r2SCAN+D4 gives pseudo-hollandite Cr5TlSe8 a formation energy from the elements of -0.86 eV atom⁻¹. In experiments on HgSO4 (Pmn21), the formation enthalpy is -707.4 kJ/mol (powder, standard thermochemical table). RPA predicts that HgSO4 (Pmn21) (on the r2SCAN structure) has a formation energy from the elements of -1.12 eV atom⁻¹. r2SCAN predicts that WB4 (P63/mmc) has a formation energy from the elements of -0.24 eV atom⁻¹. Experimentally, TlS (I4/mcm) has a formation enthalpy of -52.72 kJ/mol (298 K). r2SCAN+D4 gives tetragonal TlS (I4/mcm) a formation energy from the elements of -0.34 eV atom⁻¹. PBE+D3 gives spinel In2CdO4 a formation energy from the elements of -1.49 eV atom⁻¹. r2SCAN gives Cd2SrSb2 (P-3m1) a formation energy from the elements of -0.65 eV atom⁻¹. r2SCAN+D4 predicts that Cd2EuP2 (P-3m1) has a formation energy from the elements of -0.76 eV atom⁻¹. In experiments on MnO (Fm-3m), the formation enthalpy is -385 kJ/mol (cubic, 298 K). B3LYP gives B1 MnO a formation energy from the elements of -1.99 eV atom⁻¹. vdW-DF2 predicts that Sn2ZnSr2OS6 (P-421m) has a formation energy from the elements of -1.36 eV atom⁻¹. When IrSc (Pm-3m) is measured, the formation enthalpy is -180 kJ/mol (give or take 0.031, by direct synthesis calorimetry). r2SCAN gives B2 IrSc a formation energy from the elements of -1.13 eV atom⁻¹. r2SCAN+U predicts that α′-V2NaO5 has a formation energy from the elements of -2.42 eV atom⁻¹. optB88-vdW gives SnGa2GeS6 (Fdd2) a formation energy from the elements of -0.55 eV atom⁻¹. revPBE gives Cd6Yb (I23) a formation energy from the elements of -0.18 eV atom⁻¹. r2SCAN gives La2O6S (C2/c) a formation energy from the elements of -2.96 eV atom⁻¹. RPBE gives C15 Pt2Pr a formation energy from the elements of -1.00 eV atom⁻¹. When HoPO4 (I41/amd) is measured, the formation enthalpy is -1972 kJ/mol (powder, 298.15 K, oxide-melt solution calorimetry). LAK gives zircon-type HoPO4 a formation energy from the elements of -3.32 eV atom⁻¹.